Computed values

crystal, space group, system, functional, remark, result, experimental value
NaCl-type calcium selenide, -, -, PBEsol, -, volumetric mass density 3.914 g/cm^3; mean distance to the closest neighbouring atom 2.934 Å; length of lattice vector a 5.868 Å; average nearest-neighbor distance at the 6-coordinate Se site 2.934 Å, "density = 3.8 g/cm³, a = 5.91 Å (rocksalt)"
sphalerite (zinc sulphide), -, -, PBEsol, without LO-TO splitting, ω_max(Γ) 280 1/cm, "highest zone-centre phonon = 278 cm⁻¹ (at 16 K, by Raman scattering)"
AgCu2Sn, "P-6m2, hexagonal", -, PBE, -, average DOS within approximately ±0.2 eV of the Fermi level 0.424 states/eV per atom; Fermi-surface average of v_F 9.192 10⁵ m/s, -
silicon carbide, "P3m1, trigonal", under biaxial strain of -1.5% in the (0001) plane, PBEsol, -, compression modulus 228 GPa, "unstrained SiC (β (cubic), F-43m): bulk modulus = 224 GPa"
beta-AgI, P63mc, at 1 GPa, PBE0, -, computed VBM–CBM gap 2.7 eV, "AgI (wurtzite, P63mc) at ambient pressure: band gap = 2.8 eV (300 K)"
TaRuRhAl, "P4mm, tetragonal", -, WC, -, average DOS within approximately ±0.2 eV of the Fermi level 0.594 states/eV per atom; Fermi-surface average of v_F 4.346 10⁵ m/s, -
InAl2As3, P3m1, -, GW (G0W0@PBE), -, computed VBM–CBM gap 1.3 eV, -
K4CdSb2, R-3m, -, LAK, -, enthalpy of formation -0.5 eV per atom, -
Cu3AlRh2O6, C2/m, -, HSEsol, doubtful: it includes the strain energy of another functional's geometry, ΔE_mix vs. R-3m CuRhO2 and R-3m CuAlO2 -2.558 meV/atom, -
Au2PdIn, "P3m1, trigonal", -, PET-OMAD-S (machine-learned potential), -, enthalpy of formation -0.1 eV per atom, -
yttrium hexaboride, "Pm-3m, cubic", -, PBE, -, average DOS within approximately ±0.2 eV of the Fermi level 0.122 states/eV per atom, -
zinc-blende ZnTe, -, +1% [111] uniaxial strain, PBE, -, computed VBM–CBM gap 1.3 eV, "unstrained ZnTe (cubic, F-43m): band gap = 2.26 eV (300 K)"